compound  space group  case  method  remark  calculated smallest direct gap [eV]  lab value
SrBr₃  P1̄  -  GW (G0W0@r2SCAN)  -  3.812  -
ordered In₀.₂₅Al₀.₇₅P₀.₅Sb₀.₅  R3m  +1.5% equibiaxial strain in (0001)  r2SCAN+D4+SOC  -  0.681  -
BaTiN2  P4/nmm  on the lattice of BaHfN2  HSE06  -  2.086  -
ScBa₂TaO₆  Amm2  fixed ScPb₂TaO₆ cell  PBEsol  doubtful: two programs disagree under PBEsol  1.349  unstrained ScBa2TaO6 (Fm-3m): band gap 4.66 eV (powder, diffuse reflectance)